At the PET-MAD-S 1.6 (machine-learned potential) level, hexagonal HfN2Zr in P-6m2, No. 187 (initialized in the P-6m2 phase) shows a formation energy per atom of -1.95 eV/atom. At the AM05 level, Y2Cr2C3 in C2/m (remark: doubtful: it includes the strain energy of another functional's geometry) shows a formation energy per atom of -0.38 eV/atom. According to r²SCAN-L, tetragonal Pt2Si in I4/mmm, No. 139 has a formation energy per atom of -0.64 eV/atom. When Pt2Si (I4/mmm) is measured, the formation enthalpy is -190 kJ/mol, or -0.64 eV/atom (298.15 K, calorimetry). At the r2SCAN meta-GGA level, orthorhombic In3Ni5 in Cmmm, No. 65 shows a formation energy per atom of -0.06 eV/atom.